DFT results

Q: What does DFT (PBE) give for the lanthanum gadolinium vanadium oxide LaGdV2O8 in #119 (in the GdErV2O8 lattice)?
A: The largest local spin magnetic moment μ_spin is 6.812 Bohr magnetons.

Q: What does DFT (r2SCAN) give for InSbNi2O6 in #146 (+1% biaxial strain parallel to (0001))?
A: The largest local spin magnetic moment μ_spin is 1.604 Bohr magnetons.
Measurements on unstrained InSbNi2O6 (trigonal corundum-related Ni3TeO6 type, R3) find an ordered moment of 1.89 μB (for Ni, 1.7 K, neutron powder diffraction).

Task: estimate the PBE+U result for the barium nickel aluminum fluoride Ba2NiAlF9 in #4.
Answer: largest local spin magnetic moment μ_spin 1.830 Bohr magnetons

Task: estimate the AM05 result for the strontium titanium manganese oxide Sr2TiMnO6 in #123 (remark: not the ground state).
Answer: largest local spin magnetic moment μ_spin 2.486 Bohr magnetons

Task: estimate the PBE+U result for kotoite-type Mn3B2O6.
Answer: largest local spin magnetic moment μ_spin 4.640 Bohr magnetons

Q: What does PBE0 give for Gd2O3 in Ia-3?
A: The largest local spin magnetic moment μ_spin is 6.882 Bohr magnetons.

Q: What does DFT (PBEsol) give for the strontium manganese oxide SrMnO3 in #221 (remark: not the ground state)?
A: The largest local spin magnetic moment μ_spin is 2.598 Bohr magnetons and the energy relative to the C2221 phase is 40.54 meV per atom.
In experiments on SrMnO3 (Pm-3m), the ordered moment is 2.6 μB (cubic, for Mn, 77 K).

Task: estimate the DFT (PBEsol) result for double perovskite ReZnBa2O6.
Answer: largest local spin magnetic moment μ_spin 0.380 Bohr magnetons